Calculated properties

crystal  symmetry  system  observed  functional  remark  result
SrSnO2  P4mm  -  -  DFT-PBE  doubtful: it relaxed to a cell whose proportions differ from the given one's by over 8%  volume 18.7 Å³ per atom
Mg2ZnO3  P-3m1  (0001) biaxial strain, ε = +1.2%  -  DFT (LDA)  -  volume 9.5 Å³ per atom
Mo3TlTe3  P63/m  (10-10) biaxial strain, ε = -1%  unstrained Mo3TlTe3 (P63/m): volume = 25.20 Å³/atom (diffraction)  DFT-PBEsol  -  volume 24.8 Å³ per atom
RbYTiO4  I4mm  -  -  DFT-PBEsol  doubtful  mean electron effective mass 1.07 electron masses
Ag (elemental silver)  Im-3m  -  -  DFT-r2SCAN  doubtful: it includes the strain energy of another functional's geometry  energy relative to the fcc structure 25.71 meV/atom
GaAlP2  P3m1  -3% uniaxial strain along [11-20]  -  DFT-PBEsol  without LO-TO splitting  highest zone-center phonon frequency 446 cm⁻¹
GaSbSeTe2  -  isolated sheet  -  DFT-PBE  -  work function 5.05 eV
CoZnTe2  R3m  uniaxial [1-100] strain of +3%  -  DFT-PBEsol  -  lattice constant a 4.216 Å; lattice constant c 20.15 Å; density 6.238 g/cm³; mean distance to the nearest neighbour 2.508 Å; shortest distance from Te to its first shell of neighbours 2.476 Å; longest distance from Te to its first shell of neighbours 2.633 Å
In3GaAl2Sb6  P-4m2  (001) biaxial strain, ε = -1%  -  DFT-PBEsol  -  strain normal to the (001) plane 1.060 %
Mn3CoAg3O8  P-1  -  -  PBE+U  -  largest spin moment on one atom 3.910 μB
osbornite (titanium mononitride)  -  -  formation enthalpy = -338 kJ/mol (rock-salt (B1), 293 K)  DFT-PBEsol  -  formation energy -1.96 eV per atom
KGe3P3  Pmc21  -  -  SevenNet-l3i5 (machine-learned potential)  without LO-TO splitting  highest zone-center phonon frequency 337 cm⁻¹
ZrMoN2  P63/mmc  at 4 GPa  -  MACE-MPA-0 (machine-learned potential)  -  volume 11.2 Å³ per atom
WS2  P63/mmc  -3% biaxial strain in the (0001) plane, other dimensions held  -  GFN1-xTB (tight binding)  -  energy relative to the unstrained cell 24.99 meV/atom; mean in-plane stress, positive in tension -8.281 GPa
CdHgS2  P3m1  (10-10) biaxial strain, ε = +2.4%  -  DFT (LDA)  -  volume 24.7 Å³ per atom
Zn2SSe  P3m1  -  -  DFT-r2SCAN  -  formation energy -0.92 eV per atom
Ru2Co3Ni3  P-4m2  -  -  PET-OMat-S (machine-learned potential)  -  volume 11.7 Å³ per atom
W3Re  P2/m  +2% biaxial (001) strain at constant perpendicular cell length  -  DFT-PBEsol  -  mean distance to the nearest neighbour 2.713 Å; shortest distance from W to its first shell of neighbours 2.708 Å; longest distance from W to its first shell of neighbours 2.774 Å
BaPbO3 (barium plumbate)  Imma  initial space group C2/m  -  DFT (LDA)  -  calculated band gap 0.25 eV
SnSi7  R3  under an applied pressure of 6 GPa  -  GFN1-xTB (tight binding)  without LO-TO splitting  highest zone-center phonon frequency 506 cm⁻¹
Ba2InVO6  P4/mmm  -  -  PET-MAD-S 1.6 (machine-learned potential)  -  elastic constant C44 84.96 GPa; Poisson's ratio (Hill average) 0.241; longitudinal speed of sound in a polycrystal 6.333 km/s; transverse speed of sound in a polycrystal 3.699 km/s; elastic Debye temperature 511.7 K
beta-trisilicon tetranitride  -  -  a = 7.586, c = 2.902 Å (β), density = 3.1 g/cm³ (β, ceramic, hot-pressed)  DFT-PBE  -  lattice constant a 7.661 Å; lattice constant c 2.925 Å; density 3.134 g/cm³; mean distance to the nearest neighbour 1.744 Å; shortest distance from Si to its first shell of neighbours 1.742 Å; longest distance from Si to its first shell of neighbours 1.748 Å
alpha-manganese monosulfide  Fm-3m  using the MnSe cell parameters  unstrained MnS (rock salt, Fm-3m): highest zone-centre phonon = 185 cm⁻¹ (infrared reflectance)  DFT-PBEsol  without LO-TO splitting  highest zone-center phonon frequency 129 cm⁻¹
AlCu  Pm-3m  -  -  r2SCAN+SOC  -  density of states within about 0.2 eV of the Fermi level 0.288 states/eV per atom; mean Fermi velocity 9.118 10⁵ m/s